Computed values

Mg8Ir2MnCu (P422) | r²SCAN (remark: not the ground state) | mean atomic volume 18.6 Å^3/atom
Au3NbS3Te (R3m) | PET-OMat-S+D3(BJ) (machine-learned potential) | mean atomic volume 25.9 Å^3/atom
cubic MgO2 | MACE-MPA-0+D3(BJ) (machine-learned potential) | mean atomic volume 9.6 Å^3/atom
ZnZr2Ti (P4/mmm) | DFT-LDA (remark: doubtful: it relaxed to a cell whose proportions differ from the given one's by over 8%) | mean atomic volume 18.3 Å^3/atom
zinc-blende ZnS, (110) in-plane biaxial strain of -1% | r²SCAN | mean atomic volume 19.3 Å^3/atom [measured: unstrained ZnS (F-43m): volume 19.84 Å³/atom (diffraction)]
NaCu3O2 (P2) | HSE | mean atomic volume 14.6 Å^3/atom
Cd4Hg2S3TeSe2 (Cm) | Stillinger-Weber (force field) | mean atomic volume 27.2 Å^3/atom
K3WO3F3 (R3) | r2SCAN+D3(BJ) | mean atomic volume 16.8 Å^3/atom
MgZrRuRh (P4mm) | GGA-PBEsol | mean atomic volume 15.9 Å^3/atom
W3Mo3Al2 (P-4m2) | SOGGA | mean atomic volume 15.1 Å^3/atom
Ti4SnGeAs2Te4 (I-42m), at 4.5 GPa | BEEF-vdW | mean atomic volume 19.9 Å^3/atom
YInGe2O7 (C2) | r2SCAN+D3(BJ) | mean atomic volume 13.3 Å^3/atom
Cd4Co (I4/m) | r²SCAN | mean atomic volume 18.7 Å^3/atom
Na2HgO2 (I4/mmm), -1% uniaxial strain along [100] | PET-OMAD-S+D3(BJ) (machine-learned potential) | mean atomic volume 14.6 Å^3/atom [measured: unstrained Na2HgO2 (I4/mmm): volume 15.58 Å³/atom (diffraction)]
Cd3Mn3S2Se4 (P-3m1) | GGA-PBEsol (remark: not the ground state) | mean atomic volume 19.5 Å^3/atom
W3Ru (Pm-3n) | GGA-PBEsol | mean atomic volume 15.2 Å^3/atom